{"compound": "YNi₆Si₆", "space_group": "P-4b2, No. 117", "method": "DFT-r2SCAN", "magnetization M [μ_B/atom]": 0.00}
{"compound": "NiTe", "space_group": "Cmcm, No. 63", "method": "DFT-r2SCAN", "magnetization M [μ_B/atom]": 0.00}
{"compound": "Ti₂ON", "space_group": "P6₃/mmc, No. 194", "method": "DFT-r2SCAN", "magnetization M [μ_B/atom]": 0.00}
{"compound": "Mg₃₀HgZnSe₃₁", "space_group": "Pm, No. 6", "method": "r2SCAN+rVV10", "magnetization M [μ_B/atom]": 0.00}
{"compound": "Ag3VTe4", "space_group": "P-43m", "method": "DFT-r2SCAN", "magnetization M [μ_B/atom]": 0.00}
{"compound": "Hf₂ZrSn₂N₂", "space_group": "P6₃/mmc, No. 194", "method": "DFT-r2SCAN", "magnetization M [μ_B/atom]": 0.00}
{"compound": "As₆S₅", "space_group": "P1, No. 1", "method": "r2SCAN+rVV10", "magnetization M [μ_B/atom]": 0.00}
{"compound": "Ta₂BSb", "space_group": "Cmcm, No. 63", "method": "DFT-r2SCAN", "magnetization M [μ_B/atom]": 0.00}
{"compound": "LiBaCuTe₂", "space_group": "Fddd, No. 70", "method": "DFT-r2SCAN", "magnetization M [μ_B/atom]": 0.00}
{"compound": "In₃AlO₆", "space_group": "Pna2₁, No. 33", "method": "DFT-r2SCAN", "magnetization M [μ_B/atom]": 0.00}
{"compound": "Cr₃Be₃C", "space_group": "Fd-3m, No. 227", "method": "DFT-r2SCAN", "magnetization M [μ_B/atom]": 0.00}
{"compound": "GeI2", "space_group": "P63/m", "method": "r2SCAN+rVV10", "magnetization M [μ_B/atom]": 0.00}
{"compound": "MgAu₂HfO₄", "space_group": "Pbcm, No. 57", "method": "DFT-r2SCAN", "magnetization M [μ_B/atom]": 0.00}
{"compound": "TiTaFeCoAs₂", "space_group": "Pmn2₁, No. 31", "method": "DFT-PBEsol", "magnetization M [μ_B/atom]": 0.00}
{"compound": "cubic perovskite BaRuO₃", "method": "DFT-r2SCAN", "magnetization M [μ_B/atom]": 0.44, "measured": "saturation moment per atom = 0.16 μB (3C cubic perovskite)"}
{"compound": "Sn₂Te₅", "space_group": "R-3m, No. 166", "method": "r2SCAN+rVV10", "magnetization M [μ_B/atom]": 0.00}
{"compound": "TiTaNbC₃", "space_group": "Imm2, No. 44", "method": "DFT-r2SCAN", "magnetization M [μ_B/atom]": 0.00}
{"compound": "HgCd3O4", "space_group": "Cmmm", "method": "DFT-r2SCAN", "magnetization M [μ_B/atom]": 0.00}
{"compound": "Hf₃Pt₃CuInSn₂", "space_group": "Imm2, No. 44", "method": "DFT-r2SCAN", "magnetization M [μ_B/atom]": 0.00}
{"compound": "GdCuGe₂₄Si₃₂P₅H", "space_group": "P1, No. 1", "method": "DFT-r2SCAN", "remark": "the magnetic order is undecided", "magnetization M [μ_B/atom]": 0.11}
{"compound": "Zr₂B₃", "space_group": "Cmcm, No. 63", "method": "DFT-r2SCAN", "magnetization M [μ_B/atom]": 0.00}
{"compound": "Ni₅Ge", "space_group": "Cmme, No. 67", "method": "DFT-r2SCAN", "magnetization M [μ_B/atom]": 0.00}
{"compound": "MnFe₃Ga", "space_group": "P2₁/m, No. 11", "method": "DFT-r2SCAN", "magnetization M [μ_B/atom]": 2.22}
{"compound": "PbTiO₃", "space_group": "R-3, No. 148", "method": "DFT-r2SCAN", "magnetization M [μ_B/atom]": 0.00}
{"compound": "Cr₂Ti₂O₇", "space_group": "P2₁/c, No. 14", "method": "r2SCAN+U", "magnetization M [μ_B/atom]": 0.00}
{"compound": "BiCu₁₆Zn₇AlGe₇S₃₂", "space_group": "P-42m, No. 111", "method": "B3LYP", "magnetization M [μ_B/atom]": 0.00}
{"compound": "Ta5Ru14Sn9", "space_group": "I4/mmm", "method": "DFT-r2SCAN", "remark": "the magnetic order is undecided", "magnetization M [μ_B/atom]": 0.00}
{"compound": "Bi₂MgO₄", "space_group": "R-3m, No. 166", "method": "r2SCAN+rVV10", "magnetization M [μ_B/atom]": 0.00}
{"compound": "Ni9Pt", "space_group": "P2/m", "method": "DFT-r2SCAN", "remark": "the magnetic order is undecided", "magnetization M [μ_B/atom]": 0.70}
{"compound": "Ca₂Hg₅In", "space_group": "Amm2, No. 38", "method": "r2SCAN+rVV10", "magnetization M [μ_B/atom]": 0.00}
{"compound": "AlSi3C3N", "space_group": "P3m1", "method": "DFT-r2SCAN", "magnetization M [μ_B/atom]": 0.00}
{"compound": "Cs₆Zn₂O₅", "space_group": "Cm, No. 8", "method": "r2SCAN+rVV10", "magnetization M [μ_B/atom]": 0.00}